{"compound": "Hf(MeCp)2Me(OMe) adsorbed on hydroxylated anatase TiO2(001), with 4.7 terminal OH per nm²", "system": "molecular adsorption, coverage 0.39 nm⁻²", "method": "ωB97M-V//r2SCAN+rVV10", "remark": "not checked against measurements; the real surface's reconstruction is left out", "adsorption energy, defined as E(adsorbate/surface) − E(surface) − E(free adsorbate) [eV]": -1.22}
{"compound": "clean AlN (11-20)", "system": "reaction Zn (adatom) + Al (top layer) → Zn (top layer) + Al (adatom) (an adatom's exchange into the top layer), in-plane supercell area 1.07 nm²", "method": "transition-state theory on r2SCAN+rVV10", "remark": "not checked against measurements", "log10 of the rate constant in s⁻¹ at 1100 °C": 2.7, "log10 of the rate constant in s⁻¹ at 1350 °C": 4.3, "log10 of the rate constant in s⁻¹ at 1600 °C": 5.4}
{"compound": "(101) surface of α-cristobalite SiO2 with a single-silanol density of 4.9 nm⁻²", "system": "etch step (*O)3Si(NH2) + HF(g) + H2O(g) → (*O)3SiF + H2O(g) + NH3(g) (HF replacing NH2, with H2O as the proton's relay), A_cell = 1.63 nm²", "method": "transition-state theory on HSE06-D3(BJ)//r2SCAN+rVV10 with a CCSD(T) cluster correction", "remark": "r2SCAN+rVV10 missed its lab check on barriers; the products lie above the transition state", "log10 of the forward rate constant (s⁻¹) at 25 °C, starting from the adsorbed reactant": 0.1, "log10 of the forward rate constant (s⁻¹) at 250 °C, starting from the adsorbed reactant": 4.8, "log10 of the forward rate constant (s⁻¹) at 600 °C, starting from the adsorbed reactant": 7.3}
{"compound": "the reaction Sc(cyclo[C(CH2)CHCHCHCH])(MeCp)* → Sc(MeCp)* + cyclo[C(CH2)CHCHCHCH]* on Al/Sc-terminated Al3Sc(111)", "method": "optB88-vdW//rev-vdW-DF2", "remark": "this method puts whole depositions too far uphill", "ΔE_rxn (species adsorbed separately) [eV]": -0.05}
{"compound": "clean Si0.75Ge0.25(001)-(2×1)", "system": "reaction SiH4(g) → SiH3* + H* (dissociative adsorption) at the two atoms of one dimer (bare Si and bare Si), in-plane supercell area 2.41 nm²", "method": "transition-state theory on r2SCAN+rVV10", "remark": "this method missed its lab check on barriers; one random arrangement of the alloy", "log10 of the reaction rate per free site in s⁻¹ from the gas at 1 Torr and 400 °C": 3.4, "log10 of the reaction rate per free site in s⁻¹ from the gas at 1 Torr and 600 °C": 3.3, "log10 of the reaction rate per free site in s⁻¹ from the gas at 1 Torr and 800 °C": 3.3, "log10 of the reaction rate per free site in s⁻¹ from the gas at 1 Torr and 1000 °C": 3.4, "base-10 logarithm of the rate constant (s⁻¹) at 400 °C, with the adsorbed state as the initial state": 10.1, "base-10 logarithm of the rate constant (s⁻¹) at 600 °C, with the adsorbed state as the initial state": 10.6}
{"compound": "orthorhombic Al2Ti", "space_group": "No. 65", "system": "axes a < c < b", "method": "r²SCAN", "a [Å]": 3.914, "lattice constant b [Å]": 12.075, "unit cell dimension c [Å]": 3.991, "measured": "a = 3.959, b = 12.094 Å (diffraction, on the paper's own axes)"}
{"compound": "dissociative electron capture by gaseous RuHCl to give RuH + Cl⁻", "method": "CCSD(T)//ωB97X-D3(BJ)", "remark": "not checked against measurements; a ground state's spin is unsure", "Eth (thermochemical, 0 K) [eV]": 0.01}
{"compound": "amorphous In-Zn oxide (In:Zn = 1:1)", "system": "O atom (of a hydroxyl; neighbours In at 2.16 Å (which has 6 O), In at 2.18 Å (5 O); H at 0.986 Å; 0.99 Å from the defect) at interstitial H (charge -1; as a hydroxyl; nearest metals In at 2.6 Å, In at 2.6 Å, Zn at 2.7 Å, In at 2.7 Å and In at 2.9 Å)", "method": "HSE06 ΔSCF on r2SCAN geometries", "remark": "a learned potential made the glass; it may ionize in a larger cell; metals trap two of the electrons, and in HSE06 such forms are almost never as stable as charge +1; without the cell's charged background, about 0.2 eV higher per unit of positive charge", "O 1s core-level shift (CLS) from the mean O binding energy in the pristine film [eV]": 0.80}
{"compound": "H-terminated Si(100)-(2×1), one H per surface dimer atom", "system": "reaction [C4H10O3P]* + Ru(tmm)(CO)3 → [C4H10O3P]Ru(tmm)(CO)2* + CO (Ru(tmm)(CO)3 = tricarbonyl(trimethylenemethane)ruthenium) at a full inhibitor layer of butylphosphonic acid (bound by BuPO3H2 + H* → PC4H10O3* + H2; 5.1 per nm²), less one molecule per cell,, in-plane cell area 1.18 nm²", "method": "optB88-vdW//r2SCAN+rVV10", "remark": "not checked against measurements", "E(adsorbed products) − E(separated reactants) [eV]": 1.51, "reaction energy from the separated reactants to the separated products [eV]": 1.25}
{"compound": "amorphous InGaZnO4 (cooled at 270 K/ps)", "system": "O atom (bonded to 3 In and 1 Zn; 3.33 Å from the defect) at an O vacancy holding one H (charge -1; as H on metal; the missing O was bonded to 2 In and 2 Ga; nearest metals Ga at 1.8 Å, Ga at 2.3 Å, In at 2.5 Å, Zn at 3.4 Å and In at 3.5 Å)", "method": "r²SCAN", "remark": "not checked against measurements; a learned potential made the glass; the structure isn't a minimum in HSE06; it may ionize in a larger cell; metals trap two of the electrons, and in HSE06 such forms are almost never as stable as charge +1; includes a lasting rearrangement of the glass; without the cell's charged background, about 0.2 eV higher per unit of positive charge; with the core hole its sign may differ", "O 1s binding energy shift in the initial-state approximation, relative to the O mean in the pristine film [eV]": 0.30, "O 1s binding energy shift without final-state effects, relative to the same atom in the absence of the defect [eV]": 0.01}
{"compound": "vacant O site near the boundary between non-crystalline SiO2 and non-crystalline InGaZnO4 (model 2)", "system": "5.4 Å into the amorphous SiO2 from interface 1, total charge 0, reaction: Si-Si + HCl → Si-Cl + H-Si", "method": "r2SCAN+rVV10", "remark": "one path at one site in one model; may include a change elsewhere in the stack; not checked against measurements", "forward activation energy [eV]": 1.67, "reverse barrier [eV]": 1.35, "reaction energy [eV]": 0.32}
{"compound": "free-standing Hf0.5Zr0.5O2 slab (parent phase: polar orthorhombic Pca21, orientation: (011), cation layers: 8)", "system": "polar axis c, Hf and Zr in alternate planes, with 1 × (3 O replaced by 2 N) on each face per 37 Å² cell", "method": "LDA on r2SCAN+rVV10 geometries", "remark": "not checked against measurements; includes the effect of the field from its faces' net charge; rough, as the bare film leaves this phase", "ΔE per 3 O → 2 N substitution (vs. bare film, NH3 in, H2O out, negative if favorable) [eV]": 4.991}
{"compound": "hcp Ru(11-20) with one adsorbed C atom per cell", "system": "80 Å² surface cell", "method": "LAK + Boltzmann transport", "remark": "the same calculation in r2SCAN missed its lab check", "diffusivity of surface scattering, 1 - p (0 if perfectly specular)": 0.724, "thickness-normalized surface resistivity contribution, Δρ·t per surface, thick film, current-direction average [μΩ cm nm]": 5.56, "thickness-normalized surface resistivity contribution, Δρ·t per surface, thick film, [0001] current direction [μΩ cm nm]": 2.93, "thickness-normalized surface resistivity contribution, Δρ·t per surface, thick film, [1-100] current direction [μΩ cm nm]": 8.19, "diffuse electron scattering cross section per defect [Å²]": 6.3, "surface-defect resistivity increase times thickness, referred to the clean surface, per 1 nm⁻² of defects [μΩ cm nm]": 0.48}
{"compound": "the aqueous cleavage of the Si-O bond of Si(OH)2F-OSiH3 (a cluster model of SiO2) by NH2O⁻", "system": "3 further explicit waters, etchant at 1 mol/L, associative path", "method": "PBE0-D3(BJ)/SMD//B3LYP-D4", "remark": "this method missed its lab check", "Gibbs energy of activation at 25 °C taken as the largest increase from the reactants or any preceding minimum [kJ mol⁻¹]": 69.7, "log10 k (Eyring, per bond, k in s⁻¹, 25 °C, 1 M etchant)": 0.6}
{"compound": "clean Mo(110)", "system": "tetrakis(dimethylamido)hafnium adsorbed on a full inhibitor layer of butanal (bound by butanal → C4H7O* + ½ H2; 5.9 per nm²), less one molecule per cell,, 1.54 nm² supercell, gas pressure 10 Pa", "method": "transition-state theory on r2SCAN+rVV10", "remark": "not checked against measurements; with estimated vibrations", "log10(equilibrium coverage) of the molecularly adsorbed species at 250 °C, as a fraction of sites and with reactions neglected": -8.7}
{"compound": "reaction Pt(CH3)3Cp(g) + SiH2I2(g) → PtSi(s) + CpH(g) + 3/2 C2H4(g) + H2(g) + 2 HI(g)", "method": "ωB97M(2) with measured sublimation enthalpies and rev-vdW-DF2's formation energy of the solid", "remark": "the same calculation in ωB97M-V missed its lab check", "enthalpy of reaction at 298 K [eV]": -0.12}
{"compound": "HfO2:Ba (Pca2₁, 3.12% cation-site substitution, 1.56% of O sites vacant for charge balance)", "system": "(111)-oriented film at -3% epitaxial strain, biaxial, one Hf31BaO63 special quasirandom structure, uniform switching through the t-phase", "method": "HSE06 on r2SCAN+rVV10 geometries", "remark": "the tetragonal structure is no minimum here, so the path may pass by others", "computed band gap Eg (at the transition state) [eV]": 4.7}
{"compound": "clean RuAl(110)", "system": "Si atom (in C6H15NSi; bonded to H and N, and to 2 Ru and Al of the surface) of reacted SiH3(NiPr2) (split into C6H15NSi (on Al and Ru) and 2 × H (on Ru)), adsorbed at a surface density of 1.00 × 10¹⁴ per cm²", "method": "r2SCAN ΔSCF on r2SCAN+rVV10 geometries", "remark": "its lab check passed, but had no case like this; other products may be lower", "Si 2p3/2 core-level binding energy (CLBE, Fermi-level reference, aligned to one measured peak) [eV]": 99.77}
{"compound": "bare CoSi2(111), ending in a Si-Co-Si trilayer", "system": "C atom (bonded to 3 H and N; one of 6 alike) of intact adsorbed SiH(NMe2)3, coverage 0.91 per nm²", "method": "r2SCAN+rVV10", "remark": "at best metastable, as a reacted form is lower", "interatomic distance between bonded C and H atoms [Å]": 1.09, "interatomic distance between bonded C and N atoms [Å]": 1.50, "z coordinate relative to the highest non-hydrogen atom of the slab without adsorbate [Å]": 2.6}
{"compound": "Na2Si2O5 in the amorphous state", "system": "reaction Si-O + H2O → Si-OH + H-O of one molecule with one Si-O bond, at one 1.56 Å bond picked as typical, with the attacked Si bonded to 4 O, and the leaving O to 1 Si and 3 Na at angles of 112°, 113° and 144° to the bond, at the transition state", "method": "r2SCAN+rVV10", "remark": "a learned potential made the glass; other bonds change too; the attacked bond doesn't fully break", "attacked-Si Bader charge [e]": 3.21, "Bader charge on the leaving O atom [e]": -1.53, "AIM charge on the oxygen atom from the reactant molecule [e]": -1.36, "transferred-H Bader charge [e]": 0.65}
{"compound": "hydroxylated monoclinic HfO2(-111), with 2.3 terminal OH and 2.3 bridging OH per nm²", "system": "band of the Hf-O stretch of OH bonded to Hf (mixed with the torsion of OH bonded to Hf; one mode per cell) at the reacting site before the step O-H* + SiMe2(NMe2)2 → O-SiMe2(NMe2)* + HNMe2, 1.3 nm² cell", "method": "GGA-PBEsol", "remark": "not checked against measurements", "infrared intensity I⊥ (per cell, field perpendicular to the surface plane) [km/mol]": 29}
{"compound": "amorphous indium gallium zinc oxide with an atomic ratio of In:Ga:Zn = 2:3:1", "system": "O atom (bonded to 2 Ga and 2 Zn; 2.65 Å from the defect) at an O vacancy holding two H (charge +2; as one H on metal and a hydroxyl; the missing O was bonded to 1 In and 2 Ga; nearest metals Ga at 2.0 Å, In at 2.0 Å, Ga at 2.5 Å, Zn at 3.5 Å and Ga at 3.5 Å)", "method": "r²SCAN", "remark": "not checked against measurements; a learned potential made the glass; without the cell's charged background, about 0.2 eV higher per unit of positive charge; with the core hole its sign may differ", "O 1s binding energy shift in the initial-state approximation, relative to the O mean in the pristine film [eV]": 0.14, "O 1s binding energy shift without final-state effects, relative to the same atom in the absence of the defect [eV]": 0.05}
{"compound": "HF-facilitated water attack on cluster-modeled SiO2 (Si(OSiH3)2(OH)-OSiH3) with Si-O bond rupture in an aqueous medium", "system": "explicit solvation by 3 further H2O, 1 mol dm⁻³ etchant, associative mechanism as an alternative to the lowest route found", "method": "r2SCAN-D4/SMD//B3LYP-D4", "remark": "this method missed its lab check", "Gibbs energy of activation at 25 °C taken as the largest increase from the reactants or any preceding minimum [kJ mol⁻¹]": 76.7}
{"compound": "third intermediate in the aqueous cleavage of the Si-N bond of Si(NH2)2-NH in the ring Si(NH2)2NH(SiH2NH)2 (a cluster model of silicon nitride) by acid hydrolysis with H3O⁺", "system": "3 further explicit waters, etchant at 1 mol/L, associative path; at this point: adduct", "method": "B3LYP-D4/C-PCM", "Si-N bond distance (bond to the leaving group) [Å]": 1.758, "Si-O bond length (entering group) [Å]": 1.648, "∠(new ligand–central atom–leaving group) [deg]": 122}